First-principles data

- K2Au3S2I (No. 166): r²SCAN ΔHf -0.78 eV atom⁻¹
- (103) FeAl2N3 surface (No. 119): r²SCAN (remark: may be polar) γ_surf 2.59 J m⁻²
- MgO (F-43m): r²SCAN ΔHf -2.82 eV atom⁻¹; vs experiment: MgO (Fm-3m): formation enthalpy -3.11 eV/atom (powder, tabulated experimental enthalpy)
- CaZnSbBr (No. 164): r²SCAN atomic volume 29.0 A^3/atom